First-principles data

Q: What does DFT-r2SCAN give for URhPtGaSi in Cmme, #67?
A: The maximum atomic magnetic moment μ$_{max}$ is 2.42 Bohr magnetons, the μ$_{0M}$ is 0.00 T, the abs(P(E$_F$)) is 0.0 % and the min(E$_{non}$-FM) − E$_{FM}$ is -35 meV per magnetic atom.

Task: estimate the r2SCAN+U result for FeS2O6F2 in C2.
Answer: maximum atomic magnetic moment μ$_{max}$ 3.51 Bohr magnetons, μ$_{0M}$ 0.00 T and min(E$_{non}$-FM) − E$_{FM}$ -2 meV per magnetic atom

Task: estimate the r2SCAN+U result for PdCrF$_6$ in P$\bar{1}$, #2.
Answer: maximum atomic magnetic moment μ$_{max}$ 2.29 Bohr magnetons, μ$_{0M}$ 0.00 T and min(E$_{non}$-FM) − E$_{FM}$ -31 meV per magnetic atom

Task: estimate the DFT-r2SCAN result for Tl$_2$CuNiF$_6$ in P4/mmm, #123 (remark: the magnetic order is undecided).
Answer: maximum atomic magnetic moment μ$_{max}$ 1.68 Bohr magnetons and μ$_{0M}$ 0.00 T

Task: estimate the DFT-r2SCAN result for CoGeF$_6$ in R$\bar{3}$, #148.
Answer: maximum atomic magnetic moment μ$_{max}$ 2.64 Bohr magnetons, μ$_{0M}$ 0.00 T and min(E$_{non}$-FM) − E$_{FM}$ -2 meV per magnetic atom

Task: estimate the r2SCAN+U result for MoO in P4$_2$/mmc, #131.
Answer: maximum atomic magnetic moment μ$_{max}$ 2.01 Bohr magnetons, μ$_{0M}$ 0.00 T and min(E$_{non}$-FM) − E$_{FM}$ -395 meV per magnetic atom

Task: estimate the DFT-r2SCAN result for CaEuSc$_2$O$_5$ in Cmcm, #63.
Answer: maximum atomic magnetic moment μ$_{max}$ 6.61 Bohr magnetons, μ$_{0M}$ 0.00 T, abs(P(E$_F$)) 0.0 % and min(E$_{non}$-FM) − E$_{FM}$ -1 meV per magnetic atom

Task: estimate the r2SCAN+U+rVV10 result for FeO(OH) in Cmc2$_1$, #36.
Answer: maximum atomic magnetic moment μ$_{max}$ 3.88 Bohr magnetons, μ$_{0M}$ 0.00 T and min(E$_{non}$-FM) − E$_{FM}$ -216 meV per magnetic atom
In the lab, FeO(OH) (Pnma) shows an ordered moment of 4.45 μB (for Fe, at 15 K, by neutron diffraction, on a powder). In the lab, FeO(OH) (goethite, Pnma) shows a saturation magnetisation of 0.0025 T (weak parasitic ferromagnetism, approximate).

Task: estimate the DFT-r2SCAN result for Zr3Si in Pm-3n.
Answer: maximum atomic magnetic moment μ$_{max}$ 0.11 Bohr magnetons, μ$_{0M}$ 0.10 T and abs(P(E$_F$)) 9 %

Task: estimate the DFT-r2SCAN result for LiBa$_3$ in Pm$\bar{3}$m, #221.
Answer: maximum atomic magnetic moment μ$_{max}$ 0.05 Bohr magnetons, μ$_{0M}$ 0.02 T, abs(P(E$_F$)) 13 % and min(E$_{non}$-FM) − E$_{FM}$ 1 meV per magnetic atom

Q: What does r2SCAN+rVV10 give for NaSrGdCl$_6$ in P3, #143 (remark: the magnetic order is undecided)?
A: The maximum atomic magnetic moment μ$_{max}$ is 6.99 Bohr magnetons, the μ$_{0M}$ is 0.39 T and the min(E$_{non}$-FM) − E$_{FM}$ is 0.0 meV per magnetic atom.

Task: estimate the DFT-r2SCAN result for Rh$_2$CoSn in I4/mmm, #139.
Answer: maximum atomic magnetic moment μ$_{max}$ 2.13 Bohr magnetons, μ$_{0M}$ 0.55 T and abs(P(E$_F$)) 21 %
Experimentally, it has a saturation moment per atom of 0.61 μB.

Q: What does DFT-PBEsol give for KV$_5$Se$_8$ in C2/m, #12?
A: The maximum atomic magnetic moment μ$_{max}$ is 0.80 Bohr magnetons, the μ$_{0M}$ is 0.00 T and the abs(P(E$_F$)) is 0.0 %.

Task: estimate the DFT-r2SCAN result for Fe$_2$Co$_4$AlSi in P4/mmm, #123.
Answer: maximum atomic magnetic moment μ$_{max}$ 3.03 Bohr magnetons, μ$_{0M}$ 1.44 T, abs(P(E$_F$)) 100 % and min(E$_{non}$-FM) − E$_{FM}$ 133 meV per magnetic atom
Experiment gives Co2FeAl0.5Si0.5 (alloy, Heusler, Fm-3m) a saturation moment per atom of 1.38 μB (epitaxial film, low temperature, SQUID magnetometry).

Task: estimate the r2SCAN+rVV10 result for RbPd2I4 in Pmmm.
Answer: maximum atomic magnetic moment μ$_{max}$ 0.25 Bohr magnetons, μ$_{0M}$ 0.00 T, abs(P(E$_F$)) 0.0 % and min(E$_{non}$-FM) − E$_{FM}$ -6 meV per magnetic atom

Q: What does DFT-PBE give for VCo2Zn in Fm-3m?
A: The maximum atomic magnetic moment μ$_{max}$ is 0.83 Bohr magnetons, the μ$_{0M}$ is 0.00 T, the abs(P(E$_F$)) is 0.0 % and the min(E$_{non}$-FM) − E$_{FM}$ is -13 meV per magnetic atom.